Computed values

## LaScO3 [P-6m2], neutral O vacancy, 45-atom cell, from the pure elements
PBEsol results
E_form: 5.46 eV

## trigonal MnPd2O6 [P-31m]
B3PW91 results
maximum spin magnetic moment on a single atom: 2.957 μB

## monoclinic FeCo5B2 [P2_1]
PET-OMat-S (machine-learned potential) results
G_VRH: 92.06 GPa
Young's modulus E in the Hill approximation: 242.0 GPa
highest Γ-point phonon frequency of the simulation cell: 619.4 cm^-1
excess enthalpy over a mechanical mixture of Pnma Fe3B and Pnma Co3B: -6.490 meV/atom
Poisson's ratio (Voigt–Reuss–Hill average): 0.314
v_L (polycrystal): 6.444 km/s

## tetragonal Ba2Cu2CoO2S2 [I4/mmm]
r2SCAN results
unit-cell parameter a: 4.004 Å
c-axis length: 19.39 Å
measured: a = 4.064, c = 18.887 Å (298 K, time-of-flight neutron powder diffraction)

## MgCd3SeTe3 [P3m1], (11-20) surface, 9.0 Å film
HSE06 results
conduction band minimum below the vacuum level: 3.60 eV

## orthorhombic NaP [P2_12_12_1], (001) face, 10.0 Å thick film
MACE-MPA-0 (machine-learned potential) results
γ_surf: 0.37 J m⁻²

## LaYInGa, (110) film, about 8 Å thick, with tin in place of the outermost indium
HISS+SOC results
density of states within about 0.2 eV of the Fermi energy: 0.490 states/eV per atom

## tetragonal Nb2Fe [I4/mmm], (100) face, 6.2 Å thick film
PBEsol results
density of states within about 0.2 eV of the Fermi energy: 1.233 states/eV per atom
electron spin polarization in an energy window around E_F: -3.69 %
maximum spin magnetic moment on a single atom: 1.376 μB

## NiAl5, (110) film, about 8 Å thick, with titanium in place of the outermost aluminum
PBEsol results
net spin moment: 0.14 Bohr magnetons per atom

## cubic CrIr3 [Pm-3m]
MS-PBEl results
density of states within about 0.4 eV of the Fermi energy: 0.712 states/eV per atom
electron spin polarization in an energy window around E_F: 30.56 %
maximum spin magnetic moment on a single atom: 2.130 μB

## orthorhombic LaYNiCu [Amm2], (010) face, 3.8 Å thick film
r2SCAN results
work function Φ: 2.61 eV

## Zr2CoNiBi2 [P-4m2]
HISS results
calculated electronic band gap: 0.00 eV

## monoclinic ZrTi2TaN4 [P2/m], tantalum-site bismuth, 1 out of 4
HSE06 results
density of states within about 0.4 eV of the Fermi energy: 0.313 states/eV per atom

## HfMoAs [P31m], neutral H interstitial, 27-atom cell
r2SCAN results
density of states within about 0.4 eV of the Fermi energy: 0.323 states/eV per atom

## RuCuAl4, (100) film, about 12 Å thick
r2SCAN results
work function Φ: 4.36 eV

## KNaRu2O6 [C2/c], Sr substituting for K, 1 in 4
PBEsol results
remark: not the ground state
maximum spin magnetic moment on a single atom: 0.422 μB

## WMo, (111) film, about 7 Å thick, with tantalum in place of the outermost tungsten
HISS results
calculated electronic band gap: 0.00 eV

## AgCu2SnSe4 [I-42m], neutral Sn vacancy, 32-atom cell
r2SCAN results
density of states within about 0.4 eV of the Fermi energy: 0.623 states/eV per atom

## CoCuSn4, (11-20) film, ≈9-Å-thick layer, film plane {110} in the underlying cubic frame, outermost Sn exchanged for Ag
r2SCAN results
remark: doubtful
net spin moment: 0.09 Bohr magnetons per atom

## orthorhombic Au8Ag3Al2 [Cmmm], (010) face, 14.9 Å thick film
PBEsol results
remark: doubtful
density of states within about 0.2 eV of the Fermi energy: 0.265 states/eV per atom

## tetragonal Fe5Pt3PdNi [P4mm]
PBEsol results
remark: without LO-TO splitting
highest-frequency Γ mode without LO–TO splitting: 278 cm^-1

## diamond cubic Si [Fd-3m]
DD-r²SCANH results
calculated largest gap near E_F: 1.172 eV
calculated E_LUMO − E_HOMO: 1.172 eV
measured: band gap = 1.1 eV (crystalline)

## trigonal Rh5Co8Ni3 [P3m1]
TM results
density of states within about 0.4 eV of the Fermi energy: 1.103 states/eV per atom
electron spin polarization in an energy window around E_F: -35.85 %
maximum spin magnetic moment on a single atom: 1.910 μB

## orthorhombic Ta6W5Ru [Immm]
HSE06 results
calculated electronic band gap: 0.00 eV

## tetragonal Sr2TaO4 [I4/mmm], neutral vacant oxygen site (next to 2 Ta), 35 atoms per supercell
r2SCAN results
density of states within about 0.4 eV of the Fermi energy: 0.234 states/eV per atom

## Sr4IrAu [P4/mmm]
PET-OMat-S (machine-learned potential) results
mean atomic volume: 34.7 Å³ per atom

## 2H-YCuO2 [P63/mmc], Br substituting for O, 1 in 16
r²SCAN+rVV10 results
remark: doubtful: it includes the strain energy of another functional's geometry
substitution energy: 3.91 eV

## monoclinic In2F3 [C2/m]
EV93 results
electron band mass: 0.68 m_0

## Lu2ZrO5, (001) film, slab thickness of about 11 Å, indexed in the ordered cell, Lu atoms nearest the surface replaced with Y
PBEsol results
avg. NN distance r_NN: 2.070 Å
thickness t measured between outermost atomic centres: 8.849 Å
distance from a substituted site to the nearest host atom in the film: 2.029 Å

## monoclinic CaAu3Sn3 [P2_1/m]
r²SCAN+SOC results
density of states within about 0.4 eV of the Fermi energy: 0.383 states/eV per atom

## cubic ScZrZn2 [Fm-3m], neutral zinc antisite on the scandium site, 32 atoms per supercell
r2SCAN results
density of states within about 0.4 eV of the Fermi energy: 0.707 states/eV per atom

## orthorhombic Ti4GeN2 [Cmcm], titanium-site lead (14-fold site), 1 out of 24
BEEF-vdW results
density of states within about 0.4 eV of the Fermi energy: 0.537 states/eV per atom